Simulation summary

Sr2Ag2MgO2Se2 (I4/mmm)
functional: HSE06
calculated E_g (direct): 1.915 eV

AsGaCl6 (R-3, #148)
functional: HSE06
mean atomic volume: 22.9 Å^3/atom

C10H10O4S2 (P-1, #2), pressurized to 4 GPa
functional: r2SCAN+D3(BJ)
directionally averaged hole effective mass (harmonic mean): 1.153 m_0

Hf3SnSe7Te (P3m1, #156)
functional: r2SCAN+rVV10
cell parameter a: 3.794 Å
lattice constant c: 25.32 Å
density: 7.020 g cm⁻³
average nearest-neighbor distance ⟨d_NN⟩: 2.699 Å
minimum distance from Se to its nearest neighbors: 2.674 Å
longest Se–X distance (X = first-shell neighbor): 2.705 Å

MoFe3Te4 (P-43m, #215)
functional: r2SCAN
remark: doubtful
net magnetization: 1.00 Bohr magnetons per atom

UAu2Si2 (I4/mmm, #139)
functional: HSE06
net magnetization: 0.00 Bohr magnetons per atom

L10 CoPt (P4/mmm, #123), parallel (FM) spin order
functional: LDA
mean atomic volume: 12.6 Å^3/atom
observed: CoPt (P4/mmm): volume = 13.34 Å³/atom (diffraction)

SrCo2Ga2 (Fddd)
functional: r2SCAN
density: 6.305 g cm⁻³
average nearest-neighbor distance ⟨d_NN⟩: 2.497 Å
cell parameter a: 5.730 Å
lattice parameter b: 10.14 Å
lattice constant c: 12.51 Å
average nearest-neighbor distance at the 4-coordinate Co site: 2.332 Å

C28H15N5 (P-1, #2), pressurized to 1.5 GPa
functional: rVV10
mean atomic volume: 9.4 Å^3/atom
observed: C28H15N5 (P-1) at ambient pressure: volume = 10.91 Å³/atom (293 K, diffraction)

HfTiIr4Zn2 (I-4m2, #119), +0.8% (001) biaxial strain
functional: r2SCAN
strain along the (001) plane normal: -1.103 %

Cs2RbFeF6 (I4/m)
functional: PBEsol
mean atomic volume: 19.3 Å^3/atom

Ba2CuCl6 (I4/mmm, #139)
functional: PBEsol
mean atomic volume: 24.3 Å^3/atom